Calculated properties

Formula & Symmetry & System & experimental value & Functional & Result \\
\hline
Ba2InNO2 & Cmc21 & compare: mixture & - & LDA & volume V calculated within the local density approximation (LDA) 17.58 Å3/atom; formation energy in the local density approximation -1.865 eV per atom \\
SnY & Cmcm & compare: elements & - & LDA & volume V calculated within the local density approximation (LDA) 25.81 Å3/atom; formation energy in the local density approximation -0.865 eV per atom \\
Ba2Br2Cu3O4 & I4/mmm & compare: mixture & volume 20.31 Å³/atom (diffraction) & LDA & volume V calculated within the local density approximation (LDA) 19.28 Å3/atom; formation energy in the local density approximation -1.610 eV per atom; maximum atomic moment m_max within the LDA 0.34 Bohr magnetons \\
LiNiPO4·3H2O & P3 & compare: mixture & - & LDA & volume V calculated within the local density approximation (LDA) 7.37 Å3/atom; formation energy in the local density approximation -1.625 eV per atom; maximum atomic moment m_max within the LDA 1.55 Bohr magnetons \\
BiGdO6Ra2 & Fm-3m & compare: elements & - & LDA & volume V calculated within the local density approximation (LDA) 15.95 Å3/atom; formation energy in the local density approximation -2.679 eV per atom; maximum atomic moment m_max within the LDA 6.72 Bohr magnetons \\
Pt2SnSi & Pmmn & compare: mixture & - & LDA & volume V calculated within the local density approximation (LDA) 17.40 Å3/atom; formation energy in the local density approximation -0.637 eV per atom \\
Cs3O18Sb5Zn4 & P321 & compare: mixture & - & LDA & volume V calculated within the local density approximation (LDA) 16.80 Å3/atom; formation energy in the local density approximation -1.745 eV per atom \\
cubic I6Rb2Sn & - & compare: elements & volume 43.36 Å³/atom (diffraction) & LDA & volume V calculated within the local density approximation (LDA) 38.98 Å3/atom; formation energy in the local density approximation -0.845 eV per atom \\